Simulation summary

Within HSE06, Ca3NiMnO6 (R-3c, #167) (remark: not the ground state) is found to have a max. atomic spin moment m_s of 2.902 Bohr magnetons and an optical transition energy (median) of 9.463 eV. Experiment gives it an ordered moment of 2.2 μB (for Mn, neutron powder diffraction).
Within HSE06, TaNb2CrN4 (R3m, #160) is found to have a max. atomic spin moment m_s of 2.763 Bohr magnetons.
Within N12, Ni2VPO7 (Cm, #8) (ferromagnetic alignment) (remark: doubtful: the cell isn't fully relaxed) is found to have a max. atomic spin moment m_s of 1.506 Bohr magnetons.
C14H20CuF12N2O2 (P2/c, #13) was studied in LDA, where its max. atomic spin moment m_s equals 0.507 Bohr magnetons.